Sr5Zn4Al (P4/mmm) by SevenNet-l3i5 (machine-learned potential) (remark: without LO-TO splitting) -> maximum zone-center phonon frequency (no LO-TO splitting) 145 1/cm
MgB2H8, free-standing 2D crystal by DFT-r2SCAN (remark: without LO-TO splitting) -> maximum zone-center phonon frequency (no LO-TO splitting) 2637 1/cm
TaRuCoAl (P4mm), +1.5% (001) biaxial strain by DFT-PBEsol (remark: without LO-TO splitting) -> maximum zone-center phonon frequency (no LO-TO splitting) 376 1/cm
Cd2Mg6S7Se (Cm) by PET-OMAD-S (machine-learned potential) (remark: without LO-TO splitting) -> maximum zone-center phonon frequency (no LO-TO splitting) 373 1/cm
ordered Si0.5Ge0.5 (Pmma) by DFT (LDA) (remark: without LO-TO splitting) -> maximum zone-center phonon frequency (no LO-TO splitting) 483 1/cm [observed: Si0.5Ge0.5 (diamond-type random alloy, Fd-3m): highest zone-centre phonon = 490 cm⁻¹ (film, 300 K, Raman scattering)]
Sc3AlN4 (P-43m), +0.75% uniaxial strain along [110] by SevenNet-0+D3(BJ) (machine-learned potential) (remark: without LO-TO splitting) -> maximum zone-center phonon frequency (no LO-TO splitting) 686 1/cm
W2Ti2S3Se5 (P3m1) by GFN1-xTB (tight binding) (remark: without LO-TO splitting) -> maximum zone-center phonon frequency (no LO-TO splitting) 403 1/cm
YNbO4 (P2/c) by DFT-PBEsol (remark: without LO-TO splitting) -> maximum zone-center phonon frequency (no LO-TO splitting) 793 1/cm [observed: YNbO4 (M fergusonite (monoclinic), C2/c): highest zone-centre phonon = 815 cm⁻¹ (powder, Raman-active modes only, Raman spectroscopy)]
Li2MgSn (Fm-3m), on the lattice of Li2MgPb by DFT-PBEsol (remark: without LO-TO splitting) -> maximum zone-center phonon frequency (no LO-TO splitting) 336 1/cm
TiWSe2 (P-3m1) by PET-OMat-S (machine-learned potential) (remark: without LO-TO splitting) -> maximum zone-center phonon frequency (no LO-TO splitting) 237 1/cm
BeZnSeTe (P3m1) by PET-MAD-S 1.6 (machine-learned potential) (remark: without LO-TO splitting) -> maximum zone-center phonon frequency (no LO-TO splitting) 464 1/cm
BaCaNb2O6 (Amm2) by SevenNet-l3i5 (machine-learned potential) (remark: without LO-TO splitting) -> maximum zone-center phonon frequency (no LO-TO splitting) 600 1/cm
cubic SrTiO3, uniaxial [111] strain of -1.2% by DFT (LDA) (remark: without LO-TO splitting) -> maximum zone-center phonon frequency (no LO-TO splitting) 570 1/cm [observed: unstrained SrTiO3 (cubic perovskite, Pm-3m): highest zone-centre phonon = 546.1 cm⁻¹ (single crystal, 300 K, FTIR reflectivity)]
ZrSSe, sheet by DFT-PBE (remark: without LO-TO splitting) -> maximum zone-center phonon frequency (no LO-TO splitting) 311 1/cm
LuGaAl2O6 (R3) by DFT-PBEsol (remark: without LO-TO splitting) -> maximum zone-center phonon frequency (no LO-TO splitting) 694 1/cm
LiCuS (F-43m), at 4 GPa by PBEsol+U (remark: without LO-TO splitting) -> maximum zone-center phonon frequency (no LO-TO splitting) 406 1/cm